Simulation summary

vdW-DF3-opt2 gives B₅PAs₃Sb (#160) a formation enthalpy of 0.06 eV per atom.

PET-MAD-S 1.6 (machine-learned potential) predicts that Hf₃Ga₅ (#47) has a lowest optical phonon frequency at Γ (imaginary shown as negative) of 81.49 cm⁻¹.

AM05 gives Zr₂CuZn₆ (#191) (on the lattice of Zr2AgZn6) a calculated band gap of 0.00 eV.

DFT-r2SCAN predicts that KIF2 (P63/mmc) has a directional harmonic mean hole mass ⟨1/m_h*⟩⁻¹ of 1.264 mₑ.

DFT-r2SCAN gives Li₇TaO₆ (#146) (+2.4% uniaxial strain along [0001]) a unit cell dimension a of 5.481 Å, a cell length c of 14.93 Å, a D_calc of 4.177 g/cc, a mean nearest-neighbour distance of 1.917 Å, a shortest O nearest-neighbour distance of 1.856 Å and a longest O–X distance (X = first-shell neighbor) of 2.076 Å.

vdW-DF-cx gives HfCrSi2C4 (P3m1) a volume per atom of 11.8 Å³ per atom.

BEEF-vdW gives CSi₇ (#160) a mean density of states in a window of roughly ±0.2 eV centred on E_F of 0.040 states/eV per atom.

DFT-r2SCAN predicts that InAl₅P₄Bi₂ (#156) has a lowest optical phonon frequency at Γ (imaginary shown as negative) of 17.45 cm⁻¹.

r²SCAN+rVV10 gives MnFe₂Co₃ (#123) (+1.2% biaxial strain in the (110) plane) a mean density of states in a window of roughly ±0.2 eV centred on E_F of 0.199 states/eV per atom, a spin polarization around the Fermi energy of 46.58 %, a largest atomic spin magnetic moment of 3.394 Bohr magnetons, a strain energy per atom of 4.441 meV per atom and an average in-plane stress (tensile positive) of 5.069 GPa.

GFN1-xTB (tight binding) predicts that MgBi₂Te₄ (#166) (+3.6% shear strain between [0001] and [1-100]) has a strain energy per atom of 3.101 meV per atom and a tangential stress of 1.162 GPa.

DFT-PBEsol gives L12 TaCo₃ (#221) (+2.4% biaxial strain in the (111) plane, other dimensions held) a mean density of states in a window of roughly ±0.2 eV centred on E_F of 1.072 states/eV per atom, an avg. Fermi velocity v_F of 2.366 10⁵ m/s, a strain energy per atom of 26.25 meV per atom and an average in-plane stress (tensile positive) of 14.15 GPa.

vdW-DF-C09 gives BaLaAgS₃ (#63) (-3% uniaxial strain along [001]) a strain energy per atom of 6.019 meV per atom and a uniaxial stress σ (positive in tension) of -2.598 GPa.

DFT-PBEsol predicts that MgCdZnTe₃ (#1) has a conduction-band effective mass of 0.11 mₑ.

Stillinger-Weber (force field) predicts that HgZn₃SSe₃ (#8) has a lowest optical phonon frequency at Γ (imaginary shown as negative) of 61.47 cm⁻¹.

optB88-vdW predicts that Cu₃TaSeS₂Te (#8) has a mixing enthalpy with respect to R3m Cu₃TaS₃Te and R3m Cu₃TaSe₃Te of 0.267 meV per atom.

DFT-r2SCAN predicts that Cu2GaAl (C2/m) has a mean density of states in a window of roughly ±0.2 eV centred on E_F of 0.289 states/eV per atom and an avg. Fermi velocity v_F of 9.056 10⁵ m/s.

DSH predicts that SrO₂ (#71) has a calculated band gap of 6.76 eV.

DFT-HSE06 predicts that AuMnO₂ (#12) (on the lattice of AgMnO2) has a largest atomic spin magnetic moment of 3.537 Bohr magnetons.

MACE-MPA-0 (machine-learned potential) predicts that Ba₂LaHfO₆ (#12) has a formation enthalpy of -3.14 eV per atom.

DFT-HSE06 gives V₃Ta₂TiC₆ (#99) a calculated band gap of 0.00 eV.

MACE-MPA-0 (machine-learned potential) predicts that Y₃GaN (#221) (+0.8% uniaxial strain along [001]) has a volume per atom of 21.6 Å³ per atom.

HSE12s gives Cu₇Ga (#225) (remark: without LO-TO splitting) a highest-frequency Γ mode without LO–TO splitting of 227 cm⁻¹.

DFT-PBEsol gives CaTaN₂ (#166) a direction-averaged resistivity scaling figure of merit (ρ_0λ) of 11.26 10⁻¹⁶ Ω m², a (ρλ)_ab of 9.323 10⁻¹⁶ Ω m², a ρλ along the c-axis of 19.29 10⁻¹⁶ Ω m², a Voigt-Reuss-Hill Poisson ratio ν_VRH of 0.206, an isotropic aggregate V_P of 6.947 km/s and a transverse sound velocity v_t of the polycrystalline aggregate of 4.226 km/s.

MS-B86bl gives MgIr₃ (#44) a mean density of states in a window of roughly ±0.2 eV centred on E_F of 0.460 states/eV per atom and an avg. Fermi velocity v_F of 5.518 10⁵ m/s.

DFT-r2SCAN predicts that TaRhSn (F-43m) has a formation enthalpy of -0.52 eV per atom.

DFT (LDA) gives Cs₂K₂ZnBi₂ (#166) a bulk modulus B_0 of 15 GPa.

PET-MAD-S 1.6 (machine-learned potential) gives Hf₄PdPt₃Ge₄ (#215) (on the lattice of Ti4PdPt3Ge4) a lowest optical phonon frequency at Γ (imaginary shown as negative) of 95.10 cm⁻¹.

DFT-r2SCAN predicts that Ba2BiI (R-3m) (remark: doubtful) has a directional harmonic mean hole mass ⟨1/m_h*⟩⁻¹ of 0.621 mₑ.

DFT-PBEsol gives Ba₃ZrSn₂O₉ (#164) a C33 of 277.1 GPa, a C44 of 99.09 GPa, a Voigt-Reuss-Hill Poisson ratio ν_VRH of 0.246, an isotropic aggregate V_P of 6.412 km/s, a transverse sound velocity v_t of the polycrystalline aggregate of 3.723 km/s and a Debye temperature from elastic constants of 508.0 K.

DFT (LDA) gives L10 MnPd (#123) (-0.75% uniaxial strain along [110]) a volume per atom of 13.5 Å³ per atom. In the lab, unstrained MnPd (P4/mmm) shows a volume of 14.84 Å³/atom (diffraction).

HISS predicts that ordered Ru₂Ge₀.₅Si₀.₅ (#123) (on the lattice of Pt4GeSi) has a mean density of states in a window of roughly ±0.2 eV centred on E_F of 0.934 states/eV per atom.

PET-OMAD-S (machine-learned potential) gives RuGe₂ (#12) (at 15 GPa) (remark: without LO-TO splitting) a highest-frequency Γ mode without LO–TO splitting of 380 cm⁻¹.